First-principles data

According to AM05, tetragonal ZrSe₂ (P4₂/nmc) has a mean atomic volume of 23.3 Å^3/atom.
According to PBE+D3(BJ), hexagonal TaWSe₄ (P6̄m2) (uniaxial [112̄0] strain of -0.75%) has a calculated band-gap energy of 0.00 eV.
According to r2SCAN meta-GGA, orthorhombic GdScO₃ (Pnma) (uniaxial [010] strain of +1.6%) has a net spin moment of 1.40 μ_B/atom.
According to SevenNet-0 (machine-learned potential), Au3CuSn4 (Pmma) has a mean atomic volume of 22.8 Å^3/atom.
At the SCAN level, monoclinic InGa₂AsBi₂ (Cm) shows a near-Fermi-level density of states (DOS, window half-width ≈ 0.2 eV) of 0.088 states/eV per atom.
At the HSE06@PBE level, LaYAl2O6 (I-42m) (+1.6% biaxial strain in the (001) plane) shows a calculated min. direct gap of 5.591 eV.
According to GGA-PBEsol, orthorhombic HfZr₃CN₃ (Amm2) (uniaxial [001] strain of -3.6%) has a lattice parameter a of 3.249 Å, a unit-cell parameter b of 6.506 Å, a lattice constant c of 8.807 Å, a mass per unit volume of 9.030 g/cm3, an avg. NN distance rNN of 2.195 Å and a shortest bond length from N to its first coordination sphere of 2.178 Å.
According to GGA-PBE, trigonal Ga₃PSb₂ (P3m1) (lattice fixed to that of In₃PSb₂) has a calculated band-gap energy of 0.00 eV.
According to r2SCAN meta-GGA, orthorhombic NbRu₃O₈ (Cmmm) (under an applied pressure of 2 GPa) has a calculated band-gap energy of 0.00 eV.
At the GGA-PBE level, Ruddlesden–Popper Li₂SrNb₂O₇ (I4/mmm) shows a harmonic average of the effective mass of holes over crystal directions of 1.721 m0.
According to PET-OMat-S (machine-learned potential), B2 CuTi (Pm-3m) has a formation energy per atom of -0.05 eV/atom. Experiment gives CuTi (P4/nmm) a formation enthalpy of -22.2 kJ/mol (powder, calorimetry).
At the WC level, C14 Laves phase NbFe2 (P63/mmc) (+1% biaxial strain in the (0001) plane) shows a near-Fermi-level density of states (DOS, window half-width ≈ 0.4 eV) of 1.402 states/eV per atom, a spin polarization around the Fermi energy of -5.41 % and a largest local magnetic moment (spin contribution) of 1.355 Bohr magnetons.
According to GGA-PBEsol, tetragonal NbCoAl₂ (P4/mmm) (+2.25% [110]/[001] shear strain) has a net spin moment of 0.11 μ_B/atom.
At the PBEsol+D3 level, In2NAs (P-4m2) shows a lowest zone-center optical phonon frequency (negative if imaginary) of 58.72 cm⁻¹.
At the HSE06 hybrid DFT level, hexagonal ordered Hg₀.₅Zn₀.₅Se (P6₃mc) shows a calculated min. direct gap of 0.455 eV.
At the vdW-DF-C09 level, WMoS2Se2 (P3m1) (+1.5% biaxial strain in the (0001) plane) (remark: doubtful: it includes the strain energy of another functional's geometry) shows an energy difference ΔE with respect to the unstrained lattice of 2.409 meV/atom.
According to GGA-PBEsol, trigonal GeSi₅ (P3m1) has a modulus of rigidity (Hill average) of 60.41 GPa, an E_VRH of 148.0 GPa, a single-crystal elastic constant C11 of 178.1 GPa, a single-crystal elastic constant C12 of 50.36 GPa and a single-crystal elastic constant C13 of 40.95 GPa.
At the r2SCAN meta-GGA level, orthorhombic NiSi (Pnma) (uniaxial [001] strain of +2.4%) (remark: without LO-TO splitting) shows a top zone-centre optical mode of 415 cm⁻¹. In the lab, NiSi (Pnma) shows a highest zone-centre phonon of 398 cm⁻¹ (film, Raman scattering at room temperature).
At the PET-OMAD-S+D3(BJ) (machine-learned potential) level, Ag3SI (R3) shows a total energy with respect to the R32 structure of -35.47 meV/atom.
At the SCAN level, CrFe2B3 (Amm2) shows a net spin moment of 0.78 μ_B/atom.
At the PBE+D3 level, trigonal Cd₄Hg₂SSe₅ (P3m1) (remark: without LO-TO splitting) shows a top zone-centre optical mode of 255 cm⁻¹.
According to MEAM (force field), cubic CoCu (Pm3̄m) has a modulus of rigidity (Hill average) of 42.04 GPa, an E_VRH of 115.7 GPa, a total energy with respect to the P6̄m2 structure of 170.9 meV/atom and a Poisson's ratio (Voigt–Reuss–Hill average) of 0.376.
At the MACE-MPA-0 (machine-learned potential) level, trigonal HfSi₇C₈ (P3m1) shows a formation energy per atom of -0.17 eV/atom.
According to DFT-LDA, a freestanding sheet of CdF₂ has an E_vac − E_CBM of 5.10 eV.